Calculated properties

compound  symmetry  case  experiment  method  remark  result
LaCuOSe (lanthanum copper oxyselenide)  P4/nmm, no. 129  on the lattice of LaCuOS  -  r²SCAN  -  mean distance to the nearest neighbour 2.403 Å; mean distance from the Se site to its 4 nearest neighbours 2.462 Å
ordered Sn0.75Ge0.25O2  C2/m, no. 12  +3% biaxial strain in the (001) plane  -  GGA-PBEsol  -  lattice constant a 9.591 Å; lattice constant b 6.466 Å; lattice constant c 4.538 Å; density 6.571 g/cm³; mean distance to the nearest neighbour 1.985 Å; shortest distance from Ge to its first shell of neighbours 1.935 Å
ordered Sn0.5Si0.5O2  Pmn21, no. 31  Pm order with 33% unlike pairs  -  rigid-ion Morse (force field)  -  energy relative to the Pmn21 order 0.003 meV/atom
SnHfO4  R-3m, no. 166  at 7.5 GPa  -  GGA-PBEsol  without LO-TO splitting  top optical phonon 583 cm⁻¹
TiLiO2  P4/mmm, no. 123  -  -  LAK  -  volume 8.9 Å³ per atom
VNbTa  Imma, no. 74  -2.25% biaxial strain in the (001) plane  -  rSCAN  doubtful: the average over energy may be far from the value at the Fermi level itself, and can even change the other way  density of states within about 0.2 eV of the Fermi level 0.896 states/eV per atom
ZnRb4PAs  R3m, no. 160  -  -  r²SCAN  -  mean electron mass 0.27 electron masses
PdIrRe6  P-6m2, no. 187  -  -  r²SCAN  -  density of states within about 0.2 eV of the Fermi level 0.488 states/eV per atom
SnMgCSe  R3m, no. 160  -  -  PET-MAD-S 1.6 (machine-learned potential)  -  volume 22.0 Å³ per atom
cubic SZO  -  -  SrZrO3 (Pnma): volume 13.79 Å³/atom (diffraction)  GGA-PBEsol  -  volume 14.1 Å³ per atom
ordered Hf0.5Zr0.5Cl4  P2, no. 3  +0.5% biaxial strain in the (001) plane  -  PBE0@PBE  -  theoretical band gap 5.99 eV
ThCu2Sn2  P4/nmm  +2% biaxial strain in the (001) plane  -  optB86b-vdW  doubtful  density of states within about 0.2 eV of the Fermi level 0.353 states/eV per atom
SnGeSi2O8  Pm, no. 6  -  -  rigid-ion Morse (force field)  without LO-TO splitting  top optical phonon 969 cm⁻¹
CuAlO2  P4mm  on the lattice of CuGaO2  -  LDA  -  density of states within about 0.2 eV of the Fermi level 0.315 states/eV per atom; mean Fermi velocity 5.066 10⁵ m/s
Hf2LaNaO6  Amm2, no. 38  -  -  r²SCAN  -  volume 13.6 Å³ per atom
RuLiN  P63mc, no. 186  +2.4% biaxial strain in the (0001) plane  -  GGA-PBE  -  energy relative to the unstrained cell 18.07 meV/atom; mean in-plane stress, positive in tension 9.286 GPa
WTaS4  P-6m2, no. 187  -  -  PBE+D3(BJ)  -  bulk modulus 63 GPa
Ga3PAs2  I-4m2  on the lattice of Al3PAs2  -  GGA-PBEsol  -  mean distance to the nearest neighbour 2.420 Å; mean distance from the Ga site to its 4 nearest neighbours 2.429 Å
Ni2Ag2Si2O7  Ama2, no. 40  -  -  PBE+U  -  net moment 0.31 μB per atom
NaCl-type barium sulfide  -  -  formation enthalpy -459 kJ/mol (298 K, thermochemical tables)  r²SCAN  -  energy of formation -2.45 eV per atom
defect chalcopyrite zinc thiogallate  I-4, no. 82  -  a = 5.274, c = 10.44 Å (thiogallate), density 3.8 g/cm³ (defect chalcopyrite, structure uncertain)  r²SCAN  -  lattice constant a 5.307 Å; lattice constant c 10.39 Å; density 3.781 g/cm³; mean distance to the nearest neighbour 2.292 Å
alpha-lithium gallate  R-3m, no. 166  +2.4% uniaxial strain along [11-20], other dimensions held  -  MACE-MPA-0+D3(BJ) (machine-learned potential)  -  energy relative to the unstrained cell 4.975 meV/atom; uniaxial stress, positive in tension 7.329 GPa
Zr2HfCo6Si6  C2/m, no. 12  +0.75% uniaxial strain along [100]  -  PET-OMat-S (machine-learned potential)  -  volume 13.5 Å³ per atom
RuAl2  I4/mmm  at 20 GPa  -  GGA-PBEsol  -  change in volume -8.748 %
TaN (tantalum nitride)  P63/mmc, no. 194  on the lattice of ZrN  -  LDA+SOC  doubtful  mean Fermi velocity 5.048 10⁵ m/s
AlB4N5  R3m  -  -  GFN1-xTB (tight binding)  -  lowest optical phonon at the zone centre (negative if imaginary) 162.7 cm⁻¹
hercynite (iron aluminate)  -  +2% uniaxial strain along [110], other dimensions held  -  MACE-MPA-0 (machine-learned potential)  -  energy relative to the unstrained cell 3.684 meV/atom; uniaxial stress, positive in tension 5.794 GPa
Ti2ZrHfO8  Pm, no. 6  +4.5% shear strain between [001] and [010]  -  GLLB-SC  -  theoretical band gap 5.95 eV
BiCuSe2  Pmmn, no. 59  +2.4% biaxial strain in the (010) plane, other dimensions held  -  PBE+D3(BJ)  -  mean distance to the nearest neighbour 2.715 Å; shortest distance from Bi to its first shell of neighbours 3.003 Å; longest distance from Bi to its first shell of neighbours 3.120 Å
Mg2SnGeO6  R3  on the lattice of Mg2TiGeO6  -  GGA-PBE  -  mean distance to the nearest neighbour 1.949 Å; mean distance from the Sn site to its 6 nearest neighbours 2.066 Å
Ca3AsBr3  Pm-3m  -  -  r²SCAN  -  theoretical smallest direct gap 2.034 eV
Co2Tb5C6  R-3m, no. 166  -  -  GGA-PBE  -  energy of formation 0.41 eV per atom